DFT results

orthorhombic CsK3Cl4 in Cmmm, No. 65, (010)-plane biaxial strain: +1.5% by HSE06 => calculated lowest direct band-gap energy E_dir 6.121 eV, energy relative to the unstrained structure 1.778 meV atom⁻¹, ⟨σ_∥⟩ (tension positive) 0.519 GPa
tetragonal WO3 (tungsten(VI) oxide) in P-42_1m, No. 113, (100)-plane biaxial strain: -1.5% by r2SCAN+rVV10 (remark: doubtful: the cells may differ in a second way, such as a distortion that only some of them made, so their differences needn't come from the stated change) => calculated lowest direct band-gap energy E_dir 2.003 eV [experiment: unstrained WO3 (P21/c): smallest direct gap 3.5 eV (direct optical gap, photoelectrochemical)]
InGaN2 in I-42d, +1% biaxial strain in the (001) plane by r2SCAN0 => calculated lowest direct band-gap energy E_dir 2.281 eV [experiment: In0.5Ga0.5N (alloy, wurtzite, P63mc): band gap 1.75 eV (film, 295 K, optical absorption)]
orthorhombic ScMoN3 in Ama2, No. 40, in the YMoN3 lattice by PBEsol => calculated lowest direct band-gap energy E_dir 0.637 eV